Simulation summary

According to DFT (PBEsol), BaO₆Sb₂ (space group P-31m) ((11-20) in-plane biaxial strain of -3.6%, no out-of-plane cell relaxation) (remark: without LO-TO splitting) has a highest phonon wavenumber at q = 0 (without LO–TO splitting) of 682 1/cm.
According to DFT (PBEsol), orthorhombic KNbO₃ (remark: without LO-TO splitting) has a highest phonon wavenumber at q = 0 (without LO–TO splitting) of 574 1/cm. In experiments on it, the highest zone-centre phonon is 600 cm⁻¹ (orthorhombic perovskite, ceramic, 300 K, Raman).
According to Tersoff (force field), GeSi₅ (space group Imm2) (at p = 6 GPa) (remark: without LO-TO splitting) has a highest phonon wavenumber at q = 0 (without LO–TO splitting) of 573 1/cm.
At the DFT (PBEsol) level, Al₂GaN₃ (space group P-3m1) ((10-10) in-plane biaxial strain of +2.4%) (remark: without LO-TO splitting) shows a highest phonon wavenumber at q = 0 (without LO–TO splitting) of 730 1/cm.